Experiment gives KCdGeAs2 (P-1) a volume of 26.13 Å³/atom (173 K, diffraction). KCdGeAs2 (space group P-1) was studied in r2SCAN, where its average volume per atom equals 26.7 Å³/atom. Ti4O (space group Pmmm) was studied in linear response in r2SCAN, where its λ equals 0.38. Cu4Zn3Ga2 (space group R-3m) was studied in r2SCAN, where its density equals 7.99 g cm⁻³, its ΔE vs. competing phases equals 23 meV/atom, its cohesive energy equals 2.95 eV/atom and its electronic DOS g(EF) equals 0.25 per eV per atom. Within HSE06, Ba3Ta4O12 (space group Im-3m) is found to have a Λ at κ_cum/κL = 0.5 (HSE06 phonon BTE, 300 K) of 31.8 nm and a four-phonon scattering rate normalized to the total rate for heat-carrying phonons at 300 K (BTE at the HSE06 level) of 3.5 %. Mn2Pd4AlSn (space group R-3m) was studied in r2SCAN, where its median-to-maximum ratio of the plasma frequencies along the three principal axes equals 1, its solar-weighted absorptance of a planar surface equals 35 %, its visible light transmittance of a film 10 nm thick equals 49 %, its plasmonic figure of merit −ε′/ε″ at 633 nm equals 0.69, its power reflection coefficient at 633 nm equals 57 % and its ΔR between polarizations at 633 nm equals 2 points. Cu2BeSnTe4 (space group I-4) was studied in perturbation theory (r2SCAN), where its ε∞ (AMSET input) equals 13.4. Within r2SCAN+rVV10, BaGa12O19 (space group P63/mmc) is found to have a magnetic moment of 0.00 μB per atom. a (11-2)-oriented TlV3O9 surface (space group C2/c) was studied in r2SCAN (remark: may be polar), where its surface energy γ equals 0.60 J m⁻².